crystal	symmetry	case	functional	remark	calculated band gap [eV]	measured
hexagonal-diamond Ge	P63/mmc	-2% biaxial strain in the (0001) plane	HSE06	-	0.20	-
MoS2Te2W	-	free-standing 2D crystal	HSE06@PBE	-	1.67	-
double perovskite BYNO	-	under +1.8% shear between [110] and [001]	HSE06@PBE	-	4.84	unstrained Ba2YNbO6 (Fm-3m): band gap 3.8 eV (powder, diffuse reflectance)
Al2CoRu	#123	biaxially strained by -1.6% in the (001) plane	r²SCAN	-	0.00	-
Mo4SSe7	#156	biaxially strained by -1.5% in the (0001) plane	GFN1-xTB (tight binding)	doubtful: it relaxed to a cell whose proportions differ from the given one's by over 8%	0.75	-
Mo2N3W	#36	2.5 GPa	WC	-	0.00	-
Al2BiLaO6	#121	fixed LaYAl2O6 cell	HSE06	-	3.77	-
Si3GeSn2	Imm2	+1.5% uniaxial strain along [010]	r2SCAN+rVV10	-	0.00	-
CsCu2Hf2N4Rb	#121	biaxially strained by +1% in the (001) plane	GGA-PBEsol	doubtful: the gap is so narrow that the bands may be crossed or inverted	0.09	-
TiSiO4 (titanium orthosilicate)	#5	-	GGA-PBE	doubtful	3.83	-
C6Si5Sn	#8	[001] axis strained uniaxially by +1.5%	HSE06@PBE	-	2.74	-
BN	F-43m	+1.5% uniaxial strain along [111]	GW (G₀W₀@LDA)	-	6.27	unstrained BN (cubic, F-43m): band gap 6.1 eV (single crystal, indirect, absorption onset, reflectance and transmittance)
Ge3BiGaTe6	R3m	+2.4% biaxial strain in the (0001) plane, other dimensions held	vdW-DF-cx	-	0.00	-
monoclinic LiO2Y	-	biaxially strained by -2.4% in the (001) plane	GLLB-SC	-	7.78	-
AlCdGaS4	#82	-	HSEsol	-	3.47	-
BN2Sc	#12	-	r²SCAN	-	0.00	-
BaHf2O6Sr	#25	-	HSE06@PBE	-	5.38	-
LaO6RbSn2	#121	-	mBJ	-	2.76	-
MgZnF4	Cmmm	-	LDA	-	4.85	-
CdS2Zn	#156	biaxially strained by +2.4% in the (0001) plane, cell otherwise fixed	HSE06	-	2.35	-
NbP2Ta	#5	biaxially strained by -0.5% in the (010) plane	AM05	-	0.00	-
ZrMo2O8 (zirconium molybdate)	#164	-	PBE+D3(BJ)	-	3.14	-
4H-silicon carbide	#186	biaxially strained by -3% in the (0001) plane	HSE06@PBE	-	2.90	unstrained SiC (4H, P63mc): band gap 3.26 eV (300 K)
ZrNb3O8	Pm	on the lattice of ZrTi3O8	GGA-PBEsol	-	0.00	-